Fe₃Ni₂Pd₂Pt [#38] by EAM (force field) → lowest optical phonon frequency at Γ (imaginary shown as negative) 73.35 1/cm
Ir₂P₂Sr [#139], -3% uniaxial strain parallel to [110] by r2SCAN meta-GGA → D(E) averaged from about 0.2 eV below to about 0.2 eV above EF 0.381 states/eV per atom, E_strained − E_unstrained 16.69 meV/atom, applied uniaxial stress (σ > 0 for tension) -9.929 GPa
Mo₃Ti₅ [#123], -1.5% uniaxial strain parallel to [001] by MS-B86bl → mean atomic volume 16.2 A^3/atom
anatase O₂Ti [#141], strained +1.12% in shear between [001] and [100] by DFT (PBEsol) → direction-averaged hole mass mh (harmonic mean) 1.420 m_0, E_strained − E_unstrained 0.206 meV/atom, σ_shear 0.525 GPa [expt.: unstrained O2Ti (anatase, I41/amd): hole mass = 0.8 m_e (298 K)]
C₁₈H₁₀Cl₂P₂O₄ [#14] by HSE06+D3(BJ) → D(E) averaged from about 0.4 eV below to about 0.4 eV above EF 0.065 states/eV per atom
CIn₂S [#122] by DFT-LDA → E_f 0.11 eV per atom
Sb2STe2 [P2/m], +2% uniaxial strain along [010] by rev-vdW-DF2 → reflectivity at 589 nm 71.00 %, RI at 589 nm 4.019, extinction coefficient at 589 nm 5.499, RI at 193 nm 1.354, extinction coefficient at 193 nm 1.398
Al₂AsGaInP₂Sb [#8], (010) plane strained biaxially by -3% by DFT (PBEsol) → E_strained − E_unstrained 18.14 meV/atom, mean biaxial stress (tension positive) -3.979 GPa
B₂Co₂LaLu₂O₃ [#139] by PET-MAD-S 1.6 (machine-learned potential) → bulk modulus K 139 GPa
Al₂MgSe₄ [#46], ordered C2 structure by BEEF-vdW → me* 0.21 m_0
Ga₃MnY₂Zn₄ [#115] by r2SCAN meta-GGA → volumetric mass density 6.471 g/cc, mean nearest-neighbour distance 2.595 angstrom, unit-cell edge length a 4.087 angstrom, unit-cell edge length c 10.80 angstrom, avg. NN distance at the Mn site (4 neighbors) 2.550 angstrom
As₃SbTe₆ [#11] by PET-MAD-S 1.6 (machine-learned potential) → mean atomic volume 33.0 A^3/atom
AsK₃P₂ [#15] by r2SCAN meta-GGA → avg. NN distance at the As site (2 neighbors) 2.208 angstrom
Co₂CuPt₂Ru₂ [#6] by SevenNet-l3i5 (machine-learned potential) → E_f 0.16 eV per atom
CdCuMn₂ [#216], fixed Mn₂CuIn cell by r2SCAN meta-GGA → net magnetic moment μ 0.03 μ_B/atom
PbFCl-type FLaS by evGW0@r2SCAN → strong-absorption onset (α = 10 μm⁻¹) 4.682 eV, reflectivity at 589 nm 16.02 %, RI at 589 nm 2.335, extinction coefficient at 589 nm 0.000, RI at 193 nm 2.757, extinction coefficient at 193 nm 1.199 [expt.: refractive index = 2.06 (at 589 nm, middle principal value)]
InNbPt₂ [#123] by HSE06 hybrid DFT → D(E) averaged from about 0.2 eV below to about 0.2 eV above EF 0.537 states/eV per atom
AgAuSSe₂Si [#4] by DFT (PBEsol) (remark: doubtful: it relaxed to a cell whose proportions differ from the given one's by over 8%) → E_f -0.24 eV per atom
H₂Mn [#139] by DFT (PBEsol) (remark: not the ground state) → D(E) averaged from about 0.4 eV below to about 0.4 eV above EF 0.700 states/eV per atom, largest local spin magnetic moment μ_spin 2.148 Bohr magnetons, orbital contribution to the magnetic moment of the most magnetic element 0.016 Bohr magnetons
bcc In by DFT (PBEsol) → mean atomic volume 25.7 A^3/atom [expt.: In (I4/mmm): volume = 25.49 Å³/atom (diffraction)]
Cd₅Se₅TeZn [#143] by HSE06 hybrid DFT → theoretical band-gap energy 1.52 eV
AsGaInSb [#156] by DFT (PBEsol) → theoretical band-gap energy 0.00 eV
Cr₄InTe₈ [#216], magnetic configuration: parallel by HSE06 hybrid DFT → theoretical band-gap energy 0.00 eV
zircon-type O₄ScV, +3% biaxial strain in (110), no Poisson relaxation by DFT (PBEsol) → theoretical minimum vertical band gap 2.500 eV [expt.: unstrained O4ScV (I41/amd): optical gap = 3.49 eV (77 K, lowest band of the luminescence excitation spectrum)]
Sc2VAsO8 [I-4] by DFT (PBEsol) → me* 3.35 m_0
Ni₁₂Si₇Zr₂ [#147], (112̄0) plane strained biaxially by -1.2% by r2SCAN meta-GGA → mean atomic volume 12.1 A^3/atom
Zr6PtAl2 [P-62m] by MACE-MPA-0 (machine-learned potential) → bulk modulus K 115 GPa
F₂O₆P₂Ti [#147] by SevenNet-0+D3(BJ) (machine-learned potential) → lowest optical phonon frequency at Γ (imaginary shown as negative) 58.46 1/cm
ordered Cd₀.₇₅Hg₀.₂₅Te [#42] by MS1 → theoretical band-gap energy 0.44 eV [expt.: Cd0.75Hg0.25Te (alloy, F-43m): optical gap = 1.03 eV (film, electrodeposited, annealed at 300 C, optical absorption)]
Al₃Ga₅Se₅Te₃ [#156] by HSE06+D3 → mean atomic volume 27.5 A^3/atom
GdInS₂ [#166] by MACE-MPA-0 (machine-learned potential) (remark: without LO-TO splitting) → highest optical phonon frequency at Γ 247 1/cm
Au₄La₃Sn₄Y [#12] by PET-OMat-S (machine-learned potential) → Hill shear modulus 32.15 GPa, VRH-averaged elastic modulus E 83.40 GPa, Poisson's ratio (Hill) 0.297, polycrystalline longitudinal sound velocity 3.445 km/s, polycrystalline transverse sound velocity 1.852 km/s, θD from elastic constants 207.5 K